Computed values

Q: What does r2SCAN give for PtNiAs (P$\bar{6}$2m, No. 189)?
A: The density is 12.94 g/cm³, the energy above competing phases is 205 meV/atom, the cohesive energy is 4.54 eV/atom and the states at Fermi level is 0.71 per eV per atom.

Task: estimate the r²SCAN+rVV10 result for AcSbAs (Cmce, No. 64).
Answer: magnetic moment 0.00 μB/atom

Task: estimate the r2SCAN result for Ni$_{4}$HfLu (F$\bar{4}$3m, No. 216).
Answer: magnetic moment 0.00 μB/atom

When Co2P (Pnma) is measured, the volume is 10.92 Å³/atom (diffraction).
Task: estimate the r2SCAN result for Co2P (Amm2).
Answer: volume 10.6 Å³/atom

Task: estimate the r²SCAN+rVV10 result for half-Heusler LiInSn (F-43m).
Answer: magnetic moment 0.00 μB/atom

Q: What does r2SCAN give for MnFe4S7 (C2)?
A: The magnetic moment is 0.00 μB/atom.

Task: estimate the r2SCAN result for FeCaOSe (Pnma, No. 62).
Answer: formation energy -1.83 eV/atom

Q: What does r²SCAN+U give for GaNiF$_{6}$ (R$\bar{3}$, No. 148)?
A: The density is 4.42 g/cm³.

Q: What does r²SCAN+U give for FeGeO3(OH) (Pm)?
A: The shear modulus is 115 GPa and the Young's modulus is 284 GPa.

As measured, Al2Mn3Si3O12 (Ia-3d) has a formation enthalpy of -5686.9 kJ/mol, or -2.947 eV/atom (spessartine, 298 K).
Task: estimate the r²SCAN+U result for Al$_{2}$Mn$_{3}$Si$_{3}$O$_{12}$ garnet.
Answer: formation energy -2.90 eV/atom

Q: What does PBE give for Be$_{2}$PtOs (Fm$\bar{3}$m, No. 225)?
A: The volume is 11.2 Å³/atom.

Q: What does r2SCAN give for FeCaSrF$_{6}$ (Imm2, No. 44)?
A: The volume is 13.3 Å³/atom.